Simulation summary

## Sn3In3Pd4 (space group No. 156)
DFT-PBEsol results
remark: doubtful
average DOS within approximately ±0.2 eV of the Fermi level: 0.350 states/eV per atom

## MgGeO3 (magnesium metagermanate) (space group No. 11), +1.5% uniaxial strain parallel to [010]
HSE06+D3 results
atomic volume: 12.3 A^3/atom
experiment: unstrained MgGeO3 (C2/c): volume = 10.88 Å³/atom (293 K, diffraction)

## ZrY2C3 (space group No. 164)
DFT-PBEsol results
heat of formation: -0.31 eV per atom

## Mn2Fe4CoNi5 (space group Pmm2)
MEAM (force field) results
atomic volume: 11.5 A^3/atom